Computed values

When CdRbCl$_2$Br (space group P4/mmm, No. 123) is calculated with r2SCAN0, the calculated lowest direct band-gap energy E$_{dir}$ is 4.473 eV. When Sn$_5$S$_4$Se$_6$ (space group C2/m, No. 12) is calculated with r2SCAN+D3(BJ), the calculated band-gap energy is 1.15 eV. Measurements on SnS0.8Se1.2 (alloy, P-3m1) find a band gap of 1.53 eV (300 K, piezoreflectance). We ran r2SCAN on Cs2MgPb (space group Cmcm) and found that its lattice parameter a is 12.27 Å, its lattice constant b is 9.153 Å, its cell parameter along the c axis is 6.982 Å, its density ρ is 4.214 g/cc and its nearest-neighbor distance averaged over all atoms is 3.476 Å. We ran MS-PBEl on fcc Ar (remark: doubtful) and found that its hole eff. mass (directional harmonic avg.) is 3.905 m_0. When NbAs (space group I4$_1$md, No. 109) is calculated with LAK, the formation enthalpy is -0.71 eV/atom. When Pd$_2$SmCaAs$_2$ (space group P-3m1, No. 164) is calculated with PET-OMat-S (machine-learned potential), the lowest zone-center optical phonon frequency (negative if imaginary) is 57.12 cm-1. We ran PBEsol on Zn$_3$MgTe$_4$ (space group P3m1, No. 156) and found that its V/N is 29.2 A^3/atom. When Hg$_4$Mg$_3$Se$_2$Te$_5$ (space group R3m, No. 160) is calculated with HSE06, the calculated lowest direct band-gap energy E$_{dir}$ is 0.542 eV.